Calculated properties

[PBEsol] BaPtO3 (space group P6_322, #182) (remark: doubtful): electron band mass = 2.09 m0
[LDA] HfPdNi2Si4 (space group Pm), +2.4% uniaxial strain along [001], other dimensions held: calculated electronic band gap = 0.00 eV
[DD-r²SCANH] ZnSiCl6 (space group R-3, #148): calculated lowest direct bandgap = 4.652 eV
[HISS] Sc2Mg3Ge (space group Pm): DOS within ~0.2 eV of E_F = 0.633 states/eV per atom
[MACE-MPA-0 (machine-learned potential)] Zr2SiC (space group P6_3/mmc, #194): arithmetic mean of the Voigt and Reuss shear moduli = 94.45 GPa, Hill Young's modulus E_H = 231.9 GPa, C11 = 256.3 GPa, C12 = 85.86 GPa, C13 = 87.83 GPa, C33 = 242.7 GPa
[PBEsol] L10 NbIr, uniaxially strained by -1% along [001]: volume per atom = 15.5 Å3/atom; vs measured: unstrained NbIr (P4/mmm): volume = 15.68 Å³/atom (diffraction)
[r²SCAN] MoCoNi2Si5 (space group Imm2), +1% biaxial strain in the (100) plane: volume per atom = 13.5 Å3/atom
[r²SCAN] WAs (space group I4_1md, #109), with the lattice vectors of TaAs: average nearest-neighbor distance ⟨d_NN⟩ = 2.616 Å, ⟨d_NN⟩ (W site, 6-fold coordination) = 2.618 Å